DFT results

Ni2GaBi(100) (Pmn21, No. 31), 6.1 Å thick layer by vdW-DF-C09 => calculated band gap 0.0 eV
galena (lead(II) sulfide), (001) slab, 9.0 Å thick layer by DFT (PBE) => calculated band gap 1.0 eV; vs experiment: bulk PbS (Fm-3m): band gap = 0.41 eV (powder, diffuse reflectance)
TiRuNiGa(110) (P4mm, No. 99), 8.7 Å thick layer by DFT (PBEsol) => calculated band gap 0.0 eV
4H-tin disulfide, atomically thin sheet, 1 layer thick by HSEsol => calculated band gap 2.3 eV; vs experiment: bulk SnS2 (4-layer polytype, P63mc): band gap = 2.22 eV (optical absorption)
In2GaSe3 (P1, No. 1), atomically thin sheet, 1 layer thick by HSE06@PBE => calculated band gap 2.5 eV
ordered AlP0.5Sb0.5 (R3m, No. 160) by HSE06@PBE => calculated band gap 1.0 eV
normal spinel magnesium orthostannate (Fd-3m, No. 227) by HSE06@PBE => calculated band gap 3.5 eV
In2Ga2AlSb5 (R3m), (11-20) surface, 4.5 Å film by DFT (PBEsol) => calculated band gap 1.1 eV
ordered Mg0.25Zn0.75SiN2 (P1, No. 1) by HSE06@PBE => calculated band gap 5.0 eV
CdI2-type magnesium iodide, atomically thin sheet, 3L by HSE06@PBE => calculated band gap 4.6 eV
MoSi2-type Zr2Pd (I4/mmm) by r2SCAN meta-GGA => calculated band gap 0.0 eV
MgIn2 (C2/m), (010) surface, 10.8 Å film by DFT-LDA => calculated band gap 0.0 eV
altaite (lead telluride) by DFT (PBEsol) => calculated band gap 0.7 eV; vs experiment: band gap = 0.31 eV (direct)
ordered Ba0.5Sr0.5FCl(110) (Imma, No. 74), 6.5 Å thick layer by revTPSS => calculated band gap 5.4 eV
marcasite-type osmium diphosphide(010), 8.8 Å thick layer by AM05 (remark: doubtful: the gap is so narrow that the bands may be crossed or inverted) => calculated band gap 0.1 eV; vs experiment: bulk OsP2 (Pnnm): band gap = 1.2 eV (powder, 300 K, optical reflectance)
HfSiO4 (I41/amd), (110) surface, 7.0 Å film by DFT-LDA => calculated band gap 4.0 eV; vs experiment: bulk HfSiO4 (amorphous): band gap = 6.0 eV
In3P2Sb (Imm2), (100) surface, 8.7 Å film by HSE06 hybrid DFT => calculated band gap 1.7 eV
antifluorite rubidium selenide(110) (Fm-3m, No. 225), 23.0 Å thick layer by PBE0@PBE => calculated band gap 3.1 eV
orthorhombic perovskite SZO (Pnma, No. 62) by DFT (PBE) => calculated band gap 3.7 eV
CoRhAgCu (P1, No. 1) by r2SCAN meta-GGA => calculated band gap 0.0 eV
Zn2Sn2GeO8 (C2/m), (100) surface, 5.2 Å film by DFT (PBEsol) => calculated band gap 2.3 eV
cubic perovskite sodium niobate by HSE06@PBE => calculated band gap 3.6 eV; vs experiment: band gap = 3.29 eV (cubic perovskite)
α-quartz germania(0001) (P3221, No. 154), 5.7 Å thick layer by DFT (PBEsol) => calculated band gap 2.1 eV; vs experiment: bulk GeO2 (hexagonal, quartz type, P3121): band gap = 6.6 eV
CdI2-type hafnium disulfide, atomically thin sheet, 1 layer thick by optB86b-vdW => calculated band gap 1.2 eV; vs experiment: HfS2 (P-3m1): band gap = 1.96 eV (n-type)